Calculated properties

| formula | space group | system | theory | remark | result | measured |
|---|---|---|---|---|---|---|
| TiTaC₂ | P4/mmm | - | WC | - | mean density of states in a window of roughly ±0.2 eV centred on E_F 0.295 states/eV per atom; mean carrier speed at the Fermi energy 6.827 10⁵ m/s | - |
| PdAl | Pm-3m | at the lattice parameters of PdCu | GGA-PBEsol | - | bulk modulus B_0 242 GPa | - |
| SnSeS | - | sheet, +3% biaxial strain in its plane | HSE06@PBE | - | ionization potential 6.83 eV | - |
| ordered Zr₂Ta₀.₅Nb₀.₅MoN₄ | Fmm2 | biaxial ε_∥ = +3%, (001) plane | GGA-PBEsol | - | maximum first-shell bond length around niobium 2.244 Å; out-of-plane strain ε_⊥ for the (001) orientation -1.982 % | - |
| chalcopyrite beryllium silicon nitride | I-42d | +1.2% axial strain in the [001] direction | GGA-PBEsol | - | mean atomic volume 8.4 Å3/atom | unstrained BeSiN2 (Pna21): volume 8.36 Å³/atom (diffraction) |
| MnSi₂ (manganese disilicide) | I4/mcm | - | LDA | - | C33 394.4 GPa; C44 106.5 GPa; Poisson's ratio (Voigt–Reuss–Hill average) 0.241; speed of sound (longitudinal, polycrystalline) 8.513 km s⁻¹; transverse acoustic velocity v_T in polycrystalline form 4.970 km s⁻¹; Debye temperature derived from elastic moduli 717.6 K | - |
| ordered In₀.₅Ga₀.₅Bi | P4/mmm | biaxial ε_∥ = +4.5%, (001) plane | GGA-PBE | - | out-of-plane strain ε_⊥ for the (001) orientation -4.156 % | - |
| Re₃Fe₃Pt₂ | Amm2 | -4.5% axial strain in the [001] direction | GGA-PBEsol | - | mean density of states in a window of roughly ±0.2 eV centred on E_F 0.771 states/eV per atom; spin polarization ratio near the Fermi energy 38.48 %; max. atomic spin moment m_s 1.846 μB; elastic strain energy 36.09 meV/atom; axial stress under uniaxial loading (tensile positive) -19.45 GPa | - |
| ordered Ta₀.₅Nb₀.₅C | P4/mmm | P = 10 GPa | GGA-PBEsol | - | mean density of states in a window of roughly ±0.2 eV centred on E_F 0.321 states/eV per atom; mean carrier speed at the Fermi energy 8.861 10⁵ m/s | - |
| WCrO6 | Cmm2 | on the lattice of WMoO6 | GGA-PBE | doubtful | calculated energy gap 0.94 eV | - |
| 4H-ZnS | P63mc | started as P63mc (form 2) | WC | - | calculated energy gap 2.40 eV | band gap 3.85 eV (4H) |
| GeTe (germanium monotelluride) | - | isolated sheet | HSE06@PBE | - | calculated direct gap E_g,dir 0.996 eV | - |
| NbVW2 | P2/m | P2/m order with 75% unlike pairs | GGA-PBEsol | - | mean atomic volume 15.5 Å3/atom | - |
| GaSb (gallium antimonide) | - | - | GGA-PBEsol | without LO-TO splitting | maximum zone-center phonon frequency (no LO-TO splitting) 219 1/cm | highest zone-centre phonon 225.6 cm⁻¹ (zinc blende, Raman scattering) |
| SrFe₂HfO₆ | Imm2 | - | GGA-PBEsol | not the ground state | net magnetic moment μ 0.60 μ_B/atom | - |
| VFe₂Al | I4/mmm | at the lattice parameters of MnFe₂Al | GGA-PBEsol | - | Hill-averaged shear modulus G_H 157.7 GPa; Hill-averaged Young's modulus 394.5 GPa; C11 472.2 GPa; C12 161.1 GPa; C13 155.5 GPa; C33 481.7 GPa | - |
| ordered AlP₀.₅As₀.₅ | P3m1 | - | PET-OMAD-S (machine-learned potential) | - | bulk modulus B_0 74 GPa | - |
| LiCrAsBr | P3m1 | - | revPBE | - | direction-averaged hole mass m_h (harmonic mean) 1.032 mₑ; max. atomic spin moment m_s 2.982 μB | - |
| NbP (niobium phosphide) | Fm-3m | - | r²SCAN | doubtful: it includes the strain energy of another functional's geometry | relative total energy (I41md phase taken as zero) 410.2 meV/atom | - |
| NbMoAs₄ | Cm | +2.4% axial strain in the [010] direction | r²SCAN | - | unit-cell edge length a 9.194 Å; unit-cell parameter b 3.458 Å; c 7.713 Å; ρ 7.594 g cm⁻³; mean nearest-neighbour (NN) spacing 2.598 Å; shortest Nb nearest-neighbour distance 2.663 Å | - |
| ordered Zn₀.₅Cd₀.₅Se₀.₅Te₀.₅ | Pmm2 | - | PBE+D3(BJ) | - | E_f -0.46 eV/atom | - |
| ordered In₀.₅Al₀.₂₅Ga₀.₂₅Sb₀.₇₅As₀.₂₅ | Cm | - | r²SCAN | - | mean Sb-site bond distance (CN = 4) 2.730 Å | - |
| ordered ReS₀.₂₅Te₁.₇₅ | P3m1 | - | HSE | - | calculated energy gap 0.00 eV | - |
| Cu2CdHfO4 | P-3m1 | - | GGA-PBE | - | E_f -1.39 eV/atom | - |